Calculated properties

- stannic selenide in #166: rVV10 V/N 27.6 Å3/atom; vs experiment: SnSe2 (P-3m1): volume 25.64 Å³/atom (diffraction)
- barium aluminum tantalate in #225: r2SCAN+rVV10 V/N 12.6 Å3/atom
- indium thiobromide in #12: HSE06+D3 V/N 29.7 Å3/atom
- Al3PAs2 in #156, +0.8% biaxial strain in the (0001) plane: GFN1-xTB (tight binding) V/N 21.8 Å3/atom
- BaMoF6 in #148: r2SCAN V/N 23.5 Å3/atom
- In2SnS in #122: LDA V/N 29.5 Å3/atom
- Sr5SSe4 in #139: r2SCAN V/N 30.2 Å3/atom
- Sc2RuIn in #123: PBEsol V/N 18.8 Å3/atom; vs experiment: volume 19.23 Å³/atom (293 K, diffraction)
- Sc2In2AlN5 in #166, at 3 GPa: SOGGA V/N 11.0 Å3/atom
- TiWPtAl5 in #25: HSE06 V/N 15.1 Å3/atom
- NiCu3In2 in P-3m1: TM V/N 14.1 Å3/atom
- YAl3N4 in Pmm2: PBEsol V/N 12.0 Å3/atom
- Ca4AsSeSCl in #119: LDA V/N 23.7 Å3/atom
- strontium carbonate in #160, -0.75% biaxial strain in the (11-20) plane: MS0 V/N 13.0 Å3/atom; vs experiment: unstrained SrCO3 (Pnma): volume 12.95 Å³/atom (diffraction)
- Ca2PF in #59, +1% biaxial strain in the (001) plane: MS1 V/N 22.0 Å3/atom
- scheelite-type scandium orthovanadate in #88: optPBE-vdW V/N 10.8 Å3/atom; vs experiment: ScVO4 (I41/amd): volume 11.72 Å³/atom (diffraction)
- Pt4Ni in #12: r2SCAN V/N 14.6 Å3/atom
- IrAuSn4 in #123: PBEsol V/N 22.9 Å3/atom
- Ti3VC4 in #221: r2SCAN V/N 9.8 Å3/atom
- Al2B3N5 in #119, at 10 GPa: PET-OMat-S (machine-learned potential) V/N 7.4 Å3/atom
- Sc2S in #186: HSE06 V/N 20.5 Å3/atom
- ScYIr4 in #216: r2SCAN+SOC V/N 17.4 Å3/atom
- ZrMoSi2 in #11: HISS V/N 15.5 Å3/atom
- MgCd2HgSSe3 in Pm: r2SCAN+SOC V/N 27.4 Å3/atom
- Cu2MgSiS3Te in #8: r2SCAN+rVV10 V/N 20.3 Å3/atom
- InAl3N4 in Pm, +2% biaxial strain in the (010) plane: PET-OMAD-S (machine-learned potential) V/N 11.9 Å3/atom
- Ca2ZnNi2 in #71: HSE06 V/N 19.4 Å3/atom
- Cd7Sn in #225: r2SCAN V/N 22.5 Å3/atom
- Ge5Sn in P3m1: PBEsol V/N 24.8 Å3/atom
- InAl5N4P2 in #146: PET-OMat-S (machine-learned potential) V/N 15.3 Å3/atom
- zinc-blende cadmium(II) telluride in #216, +0.8% uniaxial strain along [110]: MS2 V/N 34.7 Å3/atom; vs experiment: unstrained CdTe (F-43m): volume 34.01 Å³/atom (diffraction)
- Zr3Ti3MnCo2Pd3 in #35: PBEsol (remark: doubtful: it relaxed to a cell whose proportions differ from the given one's by over 8%) V/N 15.2 Å3/atom